Simulation summary

At the PBEsol+DMFT at 600 K level, manganese tetrachloride (P2/c) shows a proportion of states on the magnetic ions at the poorer edge of the DMFT band gap, defined as 0 if the gap is absent or set by a broad band of 26 % and a mean persistent Mn moment (DMFT) of 3.1 μB.
According to r2SCAN+rVV10, potassium silanide (Pnma) has an atomic volume of 15.3 Å^3/atom. As measured, it has a volume of 16.26 Å³/atom (diffraction).
At the r2SCAN level, Ca4Cu3Be5 (P-6m2) shows an atomic volume of 16.4 Å^3/atom.
According to rev-vdW-DF2, Tl2IBr (Fm-3m) has an enthalpy of formation of -0.73 eV/atom.
According to r2SCAN, lithium scandium niobium carbide (Li3Sc2Nb2C3) (P-3m1) has a net spin moment of 0.08 μ_B/atom.
According to r2SCAN, lithiated spinel lithium manganese(III) oxide has a crystal density of 4.25 g cm⁻³, an energy above the convex hull of competing phases of 17 meV atom⁻¹ and an energy of cohesion of 4.81 eV/atom. In experiments on LiMnO2 (orthorhombic, Pmmn), the density is 4.2 g/cm³.
At the HSE06 level, rubidium thallium lutetium fluoride (Rb2TlLu2F9) (P-3m1) shows a computed band gap of 5.31 eV.
According to PBE, MoRe3Al4 intermetallic (P4mm) has a net spin moment of 0.00 μ_B/atom.